Computed values

crystal & space group & system & functional & remark & result & measured \\
\hline
Al3 Hf3 Ni1 Pt2 & P-62m & - & r²SCAN & - & lattice constant a 7.050 Å; lattice constant c 3.503 Å; density 11.73 g/cm³; mean distance to the nearest neighbour 2.623 Å; shortest distance from Hf to its first shell of neighbours 2.782 Å; longest distance from Hf to its first shell of neighbours 3.079 Å & - \\
SiO2 & I-42d & at 6 GPa & HSE06 & - & lattice constant a 4.566 Å; lattice constant c 7.269 Å; density 2.633 g/cm³; mean distance to the nearest neighbour 1.607 Å; mean distance from the O site to its 2 nearest neighbours 1.607 Å & SiO2 (amorphous, fused quartz) at ambient pressure: density = 2200 kg/m³ (298 K) \\
Cu2 Se2 Te1 Ti1 & Imm2 & -3% biaxial strain in the (001) plane & HSE06 & - & lattice constant a 3.978 Å; lattice constant b 11.45 Å; lattice constant c 6.106 Å; density 5.499 g/cm³; mean distance to the nearest neighbour 2.416 Å; shortest distance from Cu to its first shell of neighbours 2.410 Å & - \\
InAlTe2 & Cm & +1.5% uniaxial strain along [100] & HSE06 & - & lattice constant a 7.001 Å; lattice constant b 12.58 Å; lattice constant c 6.864 Å; density 5.043 g/cm³; mean distance to the nearest neighbour 2.774 Å; shortest distance from In to its first shell of neighbours 3.246 Å & - \\
Au3 C6 K1 N6 Ni1 & P312 & - & r²SCAN & doubtful & lattice constant a 6.782 Å; lattice constant c 7.700 Å & a = 6.753, c = 7.752 Å (100 K, X-ray diffraction) \\
Au4 Mg3 Mn1 & I4/mmm & +1.5% biaxial strain in the (001) plane & GGA-PBEsol & - & lattice constant a 4.627 Å; lattice constant c 12.63 Å; density 11.24 g/cm³; mean distance to the nearest neighbour 2.784 Å; shortest distance from Au to its first shell of neighbours 2.777 Å; longest distance from Au to its first shell of neighbours 3.272 Å & - \\
HfPd2In & P4/mmm & -0.8% biaxial strain in the (001) plane & r²SCAN & - & lattice constant a 3.339 Å; lattice constant c 6.452 Å; density 11.68 g/cm³; mean distance to the nearest neighbour 2.823 Å; shortest distance from Pd to its first shell of neighbours 2.784 Å; longest distance from Pd to its first shell of neighbours 2.950 Å & - \\
YGaSnSi & P4/mmm & +2% biaxial strain in the (110) plane & r²SCAN & - & lattice constant a 4.332 Å; lattice constant c 9.280 Å; density 5.826 g/cm³; mean distance to the nearest neighbour 2.897 Å; shortest distance from Sn to its first shell of neighbours 3.016 Å; longest distance from Sn to its first shell of neighbours 3.598 Å & - \\